First-principles data

Within PBEsol, PbMg5S3Se3 in Cm (at 4 GPa) is found to have a calculated direct gap E_g,dir of 2.400 eV. Co1 Hf1 Ni1 Si2 in #119 was studied in LDA, where its total density of states (TDOS) at E_F equals 0.804 states/eV per atom and its highest spin moment of any atom equals 0.001 μB. Bi2 Sn1 Sr1 in #139 (-1.6% uniaxial strain along [110]) was studied in PBEsol, where its cell volume per atom equals 30.0 Å3/atom. Pt1 Si1 Ti1 in #62 (-1.2% biaxial strain in the (100) plane) was studied in r2SCAN, where its calculated bandgap energy equals 0.00 eV. Within HSE06, Al1 In1 P1 Sb1 in #25 (-2% biaxial strain in the (001) plane) is found to have a calculated direct gap E_g,dir of 0.716 eV. Within r2SCAN, Al1 B1 O3 in #167 (on the lattice of CrBO3) (remark: without LO-TO splitting) is found to have a maximum zone-center phonon frequency (no LO-TO splitting) of 1177 cm^-1. Ag2Sb2S3Te3 in Cm was studied in PBE, where its cell volume per atom equals 29.8 Å3/atom. Within CHGNet 0.3.0+D3(BJ) (machine-learned potential), Sb2 Te3 in #166 (at 3 GPa) is found to have a lowest zone-centre optic mode frequency (negative when imaginary) of 21.58 cm^-1. Within LDA, Ga3AlP4 in Amm2 (at 3 GPa) is found to have a hole effective mass (harmonic mean over directions) of 0.243 m_e. Ce1 In1 Pt1 in #189 (+1% biaxial strain in the (0001) plane) was studied in PBE, where its calculated bandgap energy equals 0.00 eV. When unstrained Ce1 In1 Pt1 (P-62m) is measured, the band gap is 0 eV (a metal, no gap). Within MACE-MPA-0 (machine-learned potential), cubic perovskite YAlO3 in #221 is found to have an incompressibility of 191 GPa. Experiment gives YAlO3 (GdFeO3-type perovskite, Pnma) a bulk modulus of 192 GPa (isothermal, from high-pressure compression). Ge1 Pt3 Ru1 Si3 in #6 was studied in PET-OMat-S (machine-learned potential), where its heat of formation equals -0.61 eV per atom. C2 Si1 Ti1 in #186 was studied in PET-OMAD-S (machine-learned potential), where its heat of formation equals -0.08 eV per atom. famatinite Cu3SbS4 (+1.5% biaxial strain in the (100) plane) was studied in r2SCAN, where its cell volume per atom equals 19.6 Å3/atom. In the lab, unstrained Cu3SbS4 (I-42m) shows a volume of 19.49 Å³/atom (diffraction). Within r2SCAN, Mg2 O6 Si1 Ti1 in #8 is found to have a theoretical density of 3.392 g/cm³, an average distance from each atom to its closest neighbor of 1.775 Å, a b lattice parameter of 3.004 Å, a c-axis length of 5.698 Å, a lattice angle β of the conventional cell of 100.8 deg and a mean Ti-site bond distance (CN = 4) of 1.807 Å. Within PBEsol, WC-type HfN is found to have a longitudinal sound velocity v_l (polycrystalline) of 5.750 km s⁻¹, a transverse sound velocity v_t of the polycrystalline aggregate of 3.284 km s⁻¹ and an elastic Debye temperature θ_D of 478.2 K. Experimentally, HfN (NaCl type, Fm-3m) has a Debye temperature of 291 K (298 K, diffraction, X-ray Debye-Waller factors).